Q: What does HSE06 give for CsLi2HoI6 (No. 148) (remark: 4f levels left out)?
A: The calculated band gap is 4.36 eV.

Q: What does r²SCAN give for ordered Ga0.8Al0.2 (No. 123)?
A: The calculated band gap is 0.00 eV.

Task: estimate the HSE06 result for LiIO2F2 (No. 63).
Answer: calculated band gap 5.76 eV

Q: What does HSE06 give for Eu3Sc2Sb3O14 (No. 8)?
A: The calculated band gap is 0.21 eV.

Q: What does HSE06 give for BaSrHgSn (F-43m)?
A: The calculated band gap is 0.39 eV.

Task: estimate the r2SCAN+U result for RbTl2NpF8 (No. 119).
Answer: calculated band gap 1.09 eV

Task: estimate the HSE06 result for KBCl4 (P21/m).
Answer: calculated band gap 7.33 eV

Q: What does r²SCAN give for Na4U3TiN8 (No. 5)?
A: The calculated band gap is 0.53 eV.

Task: estimate the r2SCAN+U+rVV10 result for CsCuCo2Cl6 (No. 15).
Answer: calculated band gap 1.41 eV

Task: estimate the HSE06 result for AcHCl2 (No. 11).
Answer: calculated band gap 5.26 eV

Q: What does HSE06 give for Cu3GeBr2F6 (No. 12)?
A: The calculated band gap is 0.11 eV.

Task: estimate the HSE06 result for Si5H8Cl4 (No. 82).
Answer: calculated band gap 4.68 eV

Q: What does HSE06 give for Bi4Ti3O12 (BIT) (No. 41)?
A: The calculated band gap is 4.01 eV.
Experimentally, it has a band gap of 3.33 eV (orthorhombic layered perovskite (Aurivillius), powder, UV-vis diffuse reflectance spectroscopy).

Task: estimate the r²SCAN result for Pd3AuO6 (No. 65).
Answer: calculated band gap 0.00 eV

Q: What does r²SCAN give for Ca8Pt2Sn (No. 12)?
A: The calculated band gap is 0.00 eV.

Q: What does r²SCAN give for Ag3SeS (No. 2)?
A: The calculated band gap is 0.00 eV.

Q: What does r2SCAN+U give for Ca2Mn2O5 (Cm)?
A: The calculated band gap is 0.00 eV.

Q: What does HSE06 give for C11H10ClNO3 (No. 4)?
A: The calculated band gap is 3.68 eV.

Q: What does r²SCAN give for La6IrGa2 (No. 38)?
A: The calculated band gap is 0.00 eV.

Q: What does HSE06 give for Ba2PdGe (Amm2)?
A: The calculated band gap is 0.00 eV.

Q: What does HSE06 give for Ca3Fe4V6O24 (P-1)?
A: The calculated band gap is 3.75 eV.

Q: What does r2SCAN+rVV10 give for OsCl4F2 (No. 2)?
A: The calculated band gap is 0.00 eV.

Q: What does HSE06 give for K3USb3Se8 (R-3m)?
A: The calculated band gap is 1.52 eV.

Task: estimate the HSE06 result for Y3Al5S12 (Ia-3d).
Answer: calculated band gap 3.08 eV